DFT results

BeB₂C₂(010) slab (Pmmn), atoms: as cut by r²SCAN → semilocal ionization energy 2.66 eV, semi-local DFT electron affinity (EA) 2.25 eV
potassium gallium oxide K₂Ga₄O₇ (P2₁/c), (001) surface by r2SCAN+rVV10 → semilocal ionization energy 6.09 eV, semi-local DFT electron affinity (EA) 2.86 eV
sodium lithium telluride NaLiTe (Pnma), (010) surface by r2SCAN+rVV10 → semilocal ionization energy 4.79 eV, semi-local DFT electron affinity (EA) 1.57 eV
rynersonite (CaTa₂O₆), (201) surface, against: InP by r²SCAN → semilocal ionization energy 6.80 eV, semi-local DFT electron affinity (EA) 2.74 eV
mercury cadmium zinc sulfide Hg₂CdZnS₄ (I4̄2m), (102) surface by r2SCAN+rVV10 → semilocal ionization energy 6.00 eV, semi-local DFT electron affinity (EA) 5.25 eV
Ca2BiCrO6 (P21/c), (100) surface by r2SCAN+rVV10 (remark: about 1.2 eV less on a face of like energy) → semilocal ionization energy 4.75 eV, semi-local DFT electron affinity (EA) 3.85 eV
lead zirconium oxide PbZrO₄ (P2/c), (010) surface by r2SCAN+rVV10 → semilocal ionization energy 7.30 eV, semi-local DFT electron affinity (EA) 4.99 eV
strontium zirconium oxide SrZrO₃ (Cmcm), (101) surface by r2SCAN+rVV10 (remark: the crystal distorts in a learned potential) → semilocal ionization energy 6.41 eV, semi-local DFT electron affinity (EA) 2.30 eV
magnesium cadmium sulfide Mg₂CdS₃ (Cmc2₁), (110) surface by r2SCAN+rVV10 → semilocal ionization energy 6.81 eV, semi-local DFT electron affinity (EA) 3.61 eV
CdAl4As4Se (I-4), (312) surface by r2SCAN+rVV10 → semilocal ionization energy 5.65 eV, semi-local DFT electron affinity (EA) 3.66 eV
KInTe2 (I4/mcm), (100) surface, atoms: as cut by r2SCAN+rVV10 → semilocal ionization energy 5.47 eV, semi-local DFT electron affinity (EA) 4.17 eV
TiGeO₄(110) slab (P4̄2₁m) by r2SCAN+rVV10 → semilocal ionization energy 7.87 eV, semi-local DFT electron affinity (EA) 5.91 eV
calcium niobium oxide CaNb₂O₆ (Fm3̄m), (100) surface, atoms: as cut by r2SCAN+rVV10 → semilocal ionization energy 5.87 eV, semi-local DFT electron affinity (EA) 3.90 eV
zinc indium gallium oxide ZnInGaO₄ (P2₁/m), (001) surface by r2SCAN+rVV10 → semilocal ionization energy 6.58 eV, semi-local DFT electron affinity (EA) 4.92 eV
Zn3BeTe4 (I-42m), (110) surface, against: water by r2SCAN+rVV10 → semilocal ionization energy 5.39 eV, semi-local DFT electron affinity (EA) 3.10 eV
bismuth tantalum oxide BiTaO₄ (Pbcn), (010) surface by r2SCAN+rVV10 → semilocal ionization energy 5.99 eV, semi-local DFT electron affinity (EA) 2.69 eV
lead tungsten oxide Pb₂WO₅ (C2/m), (201̄) surface, against: InP by r2SCAN+U → semilocal ionization energy 6.51 eV, semi-local DFT electron affinity (EA) 3.14 eV
silver cadmium indium sulfide AgCd₂InS₄ (Pmn2₁), (110) surface by r2SCAN+rVV10 → semilocal ionization energy 6.03 eV, semi-local DFT electron affinity (EA) 4.75 eV
KTlCO₃(0001) slab (P3̄m1) by r2SCAN+rVV10 → semilocal ionization energy 4.93 eV, semi-local DFT electron affinity (EA) 2.64 eV
Cu₃TaTeSe₃(101̄1) slab (R3m) by r2SCAN+rVV10 → semilocal ionization energy 4.56 eV, semi-local DFT electron affinity (EA) 3.05 eV
Li₂CaGeO₄(110) slab (I4̄2m) by r2SCAN+rVV10 → semilocal ionization energy 5.15 eV, semi-local DFT electron affinity (EA) 0.12 eV
rubidium silver bismuth oxide RbAgBi₂O₄ (C2/m), (010) surface, atoms: as cut, against: InP by r2SCAN+rVV10 → semilocal ionization energy 5.08 eV, semi-local DFT electron affinity (EA) 2.93 eV
cesium lithium vanadium oxide Cs₂LiVO₄ (Cmc2₁), (100) surface by r2SCAN+rVV10 → semilocal ionization energy 6.07 eV, semi-local DFT electron affinity (EA) 1.65 eV
cubic ZnS(110) slab by r2SCAN+rVV10 → semilocal ionization energy 6.35 eV, semi-local DFT electron affinity (EA) 3.73 eV; vs lab value: ionisation energy = 7.5 eV ((110) face, photoemission), electron affinity = 3.8 eV ((110) face, photoemission ionisation energy minus band gap)
CdInSbTe(010) slab (Pmn2₁) by r2SCAN+rVV10 → semilocal ionization energy 4.86 eV, semi-local DFT electron affinity (EA) 4.13 eV
Cd(C₄H₄N₂)(SCN)₂(100) slab (C2/m) by r2SCAN+rVV10 → semilocal ionization energy 6.30 eV, semi-local DFT electron affinity (EA) 4.04 eV
lanthanum zirconium oxide La₂ZrO₅ (Pnma), (210) surface by r2SCAN+rVV10 → semilocal ionization energy 6.13 eV, semi-local DFT electron affinity (EA) 1.64 eV
AgMg2GaSe4 (I-42m), (110) surface, atoms: as cut, against: ZnSe by r²SCAN (remark: from the mean of two faces 1.0 eV apart) → semilocal ionization energy 5.41 eV, semi-local DFT electron affinity (EA) 3.42 eV
cadmium zinc oxide Cd₂ZnO₃ (Imm2), (100) surface by r2SCAN+D3 → semilocal ionization energy 5.80 eV, semi-local DFT electron affinity (EA) 5.58 eV
AlSiTe(112̄0) slab (R3̄m) by r2SCAN+rVV10 → semilocal ionization energy 4.90 eV, semi-local DFT electron affinity (EA) 3.96 eV
thortveitite-type Sc₂Ge₂O₇(110) slab, atoms: as cut by r²SCAN → semilocal ionization energy 7.75 eV, semi-local DFT electron affinity (EA) 2.68 eV
GaSiO₃(100) slab (P2₁) by r2SCAN+rVV10 (remark: about 0.4 eV less on a face of like energy) → semilocal ionization energy 5.64 eV, semi-local DFT electron affinity (EA) 4.38 eV